Simulation summary

- Pb₂STe (R3m), substitutional tin on the lead site (7-fold site), 1-in-14 replacement: DFT (PBEsol) calculated maximum gap around the Fermi energy 0.622 eV, calculated ε(lowest unoccupied) − ε(highest occupied) 0.622 eV
- RbSnCl₃ (R3̄): DFT-LDA calculated maximum gap around the Fermi energy 3.632 eV, calculated ε(lowest unoccupied) − ε(highest occupied) 3.632 eV
- BeAg₂SnSe₄ (I4̄), substitutional bismuth on the selenium site, 1-in-16 replacement: HSE06 hybrid DFT calculated maximum gap around the Fermi energy 0.624 eV, calculated ε(lowest unoccupied) − ε(highest occupied) 0.624 eV, M_tot per cell 1 μ_B, highest spin magnetic moment among all atomic sites 0.217 μ_B
- RbCl₃ (R3̄m), substitutional fluorine on the chlorine site (2-fold site), with 4.17% fluorine: PBE0 calculated maximum gap around the Fermi energy 3.852 eV, calculated ε(lowest unoccupied) − ε(highest occupied) 3.852 eV
- Rb₂AgPS₄ (P1̄): optB88-vdW calculated maximum gap around the Fermi energy 2.399 eV, calculated ε(lowest unoccupied) − ε(highest occupied) 2.399 eV; vs expt.: band gap = 2.6 eV (298 K, diffuse reflectance)
- In₂Ga₃AlN₆ (R3), substitutional phosphorus on the nitrogen site (site 4 of 4), 1-in-12 replacement: DD-r2SCANH calculated maximum gap around the Fermi energy 2.342 eV, calculated ε(lowest unoccupied) − ε(highest occupied) 2.342 eV
- KNaPb₂Br₆ (R3): r2SCANh calculated maximum gap around the Fermi energy 3.645 eV, calculated ε(lowest unoccupied) − ε(highest occupied) 3.645 eV
- rorisite (CaFCl) (P4/nmm), neutral Cl vacancy, under +1.2% of biaxial strain in the (001) plane, 24-atom cell: DFT (PBEsol) calculated maximum gap around the Fermi energy 4.172 eV, calculated ε(lowest unoccupied) − ε(highest occupied) 0.496 eV